DFT results

With PET-OMat-S (machine-learned potential), we obtain for AgLi5AlSn (space group R3m) a bulk modulus B_0 of 36 GPa.
With MACE-MPA-0 (machine-learned potential), we obtain for HfMoCo2Si2 (space group No. 31) a formation energy of -0.70 eV/atom.
When CdAl2Se4 (I-4) is measured, the optical gap is 2.95 eV (assuming a direct transition, at room temperature, by optical transmittance and reflectance, on a single crystal). With HSE, we obtain for CdAl2Se4 (space group No. 227) a theoretical minimum direct energy gap of 2.298 eV.
With GFN1-xTB (tight binding), we obtain for In3Al3P5As (space group No. 156) a volume of 23.9 A^3/atom.
Calculations on In3P2As (space group Cc) with MACE-MPA-0+D3(BJ) (machine-learned potential) yield a formation energy of -0.18 eV/atom.
Calculations on WMoS3Se (space group P3m1) (+2.4% biaxial strain in the (0001) plane) with r2SCAN+D3(BJ) yield an electron effective mass of 0.40 m0.
Calculations on InBN2 (space group No. 115) with WC yield an electron effective mass of 0.16 m0.
Calculations on Na2SO4-V (biaxial ε_∥ = +4.5%, (001) plane) with r²SCAN yield an electron effective mass of 0.53 m0.
Calculations on Nb2CSi (space group No. 166) with PET-OMat-S (machine-learned potential) yield a volume of 14.4 A^3/atom.
In the lab, unstrained PdSe2 (Pbca) shows a volume of 21.20 Å³/atom (diffraction). Calculations on PdSe2 (space group Pa-3) (+3% biaxial strain in the (010) plane) with r2SCAN+rVV10 yield a volume of 20.5 A^3/atom.
In experiments on SiC (F-43m), the highest zone-centre phonon is 797.5 cm⁻¹ (3C (zinc blende), 292 K, FTIR reflectance). With GGA-PBE, we obtain for 3C-SiC (space group F-43m) (remark: without LO-TO splitting) a highest phonon wavenumber at q = 0 (without LO–TO splitting) of 798 1/cm.
Experiment gives CaF2 (Fm-3m) an electronic permittivity of 2.04 and a refractive index of 1.41 (at 4000 nm). Experiment gives CaF2 (Fm-3m) a size of the birefringence of 0.0025 (evaporated film, from columnar microstructure, optic axis normal to film). With GGA-PBE, we obtain for CaF2 (space group No. 225) a lowest optical phonon frequency at Γ (imaginary shown as negative) of 229.6 1/cm, an average ε_∞ of 2.256, an orientationally averaged refractive index in the long-wavelength limit of 1.502 and a signed birefringence (n_ε − n_ω) of 0.000.
With r2SCAN+SOC, we obtain for SrGaAl2Si (space group No. 164) (-1% [1-100] uniaxial strain) a density of states within about 0.2 eV of the Fermi energy of 0.282 states/eV per atom.
With GGA-PBE, we obtain for YGaAl2N4 (space group No. 8) a theoretical band gap of 2.20 eV.
With GGA-PBEsol, we obtain for TlGaPAs (space group No. 46) a formation energy of -0.05 eV/atom.
Calculations on Hg2SeTe (space group No. 156) (lattice fixed to that of Cd2SeTe) with DFT-LDA (remark: doubtful) yield a VRH shear modulus G of 11.62 GPa, a modulus of elasticity (Hill average) of 32.71 GPa, a c11 of 74.43 GPa, a c12 of 55.93 GPa, a c13 of 44.80 GPa and a c33 of 92.01 GPa.